First-principles data

| Compound | Space group | Theory | V/N [A^3/atom] | experiment |
|---|---|---|---|---|
| ScIr2Al | Fm-3m | r²SCAN | 14.9 | - |
| CsTlRhF6 | P312 | r²SCAN | 22.2 | - |
| C14 YbRu2 | - | r²SCAN | 17.2 | - |
| D022 VPd3 | #139 | r²SCAN | 14.5 | volume = 14.34 Å³/atom (diffraction) |